Formula; Symmetry; System; Method; Remark; Highest zone-center phonon [cm-1]; expt.
Sr2H2BrI; P4mm; -; DFT (PBEsol); without LO-TO splitting; 898; -
HgBaNaSb; F4̄3m; -; PET-OMAD-S (machine-learned potential); without LO-TO splitting; 124; -
Cu₂ScInO₂Te₂; P4mm; at 5 GPa; r2SCAN meta-GGA; without LO-TO splitting; 529; -
GaMo₂Ta; P4/mmm; -; PET-OMAD-S (machine-learned potential); without LO-TO splitting; 227; -
ditungsten nitride; P6₃/mmc; +3% biaxial strain in the (10-10) plane; DFT (PBEsol); without LO-TO splitting; 525; -
ordered In₀.₂Al₀.₈As₀.₂Sb₀.₈; R3m; -; HSE06 hybrid DFT; without LO-TO splitting; 362; -
MgAgInTe3; Cm; on the lattice of MgAgGaTe3; r2SCAN meta-GGA; without LO-TO splitting; 286; -
MoCaSe₄; I4₁/a; on the lattice of SrMoSe4; r2SCAN meta-GGA; without LO-TO splitting; 338; -
Al₂In₃N₂As₃; R3m; -; SevenNet-l3i5 (machine-learned potential); without LO-TO splitting; 600; -
TaHf₃P; Pm3̄m; -; SOGGA; without LO-TO splitting; 539; -
W₅Ta₃; Im3̄m; -; PET-MAD-S 1.6 (machine-learned potential); without LO-TO splitting; 181; -
Zn₂Y₃; Cmmm; -; PET-OMAD-S (machine-learned potential); without LO-TO splitting; 185; -
CsTaOBrF3; P1; -; SevenNet-l3i5+D3(BJ) (machine-learned potential); without LO-TO splitting; 634; -
Cd₄PbSe₅; Imm2; -; r2SCAN meta-GGA; without LO-TO splitting; 186; -
AlZnNi; Imma; -; DFT (PBEsol); without LO-TO splitting; 385; -
zinc-blende mercury(II) telluride; -; +1.2% biaxial strain in the (001) plane; DFT (PBEsol); without LO-TO splitting; 109; HgTe (zinc blende, F-43m): highest zone-centre phonon 116 cm⁻¹ (film, 1.5 K, resonant Raman scattering)
η-AuSn4; Ccce; -0.8% uniaxial strain along [001]; PET-OMat-S (machine-learned potential); without LO-TO splitting; 130; -
CdB2TiO6; R-3; -; SevenNet-0 (machine-learned potential); without LO-TO splitting; 1153; -
Nb₅TaC₃; R3; -; DFT (PBEsol); without LO-TO splitting; 657; -
ordered Sr₂Si₀.₅Ge₀.₅O₄; F222; -; HSE06 hybrid DFT; without LO-TO splitting; 889; -
ordered YSc₀.₅In₀.₅N₂; Pmmm; -; DFT (PBEsol); without LO-TO splitting; 589; -
CuCsC₂; P4/mmm; on the lattice of RbCuC2; LDA+SOC; without LO-TO splitting; 1984; unstrained CuCsC2 (P42/mmc): highest zone-centre phonon 1945 cm⁻¹ (powder, Raman)
dilithium peroxide; C2/m; at 6 GPa; DFT (PBEsol); without LO-TO splitting; 910; LiO (P63/mmc) at ambient pressure: highest zone-centre phonon 790 cm⁻¹ (powder, Raman)
CdPb₃Te₄; Pmmm; +2% biaxial strain in the (001) plane, other dimensions held; PET-OMAD-S (machine-learned potential); without LO-TO splitting; 108; -
ordered Cd₀.₈Zn₀.₂Se₀.₂Te₀.₈; I4̄m2; -0.75% biaxial strain in the (001) plane; r2SCAN meta-GGA; without LO-TO splitting; 185; -
GaBiAg₂Te₄; I4̄; -; MACE-MPA-0 (machine-learned potential); without LO-TO splitting; 152; -
dicalcium nitride hydride; P3̄m1; -; vdW-DF2; without LO-TO splitting; 753; -
Sn₃SbO₄F₃; R3; -; SevenNet-l3i5 (machine-learned potential); without LO-TO splitting; 678; -
Ni3Sn4; C2/m; +2.4% shear strain between [010] and [100]; PET-OMat-S (machine-learned potential); without LO-TO splitting; 240; -
ZrPtSe₃Te; P3m1; -; r²SCAN+rVV10; without LO-TO splitting; 253; -
ordered Sn₀.₆Ge₀.₂Si₀.₂; R3m; +5.4% shear strain between [1-100] and [0001]; DFT (PBEsol); without LO-TO splitting; 352; -
Sr₂As₂O₂S₃; C2/m; -; r2SCAN meta-GGA; without LO-TO splitting; 729; -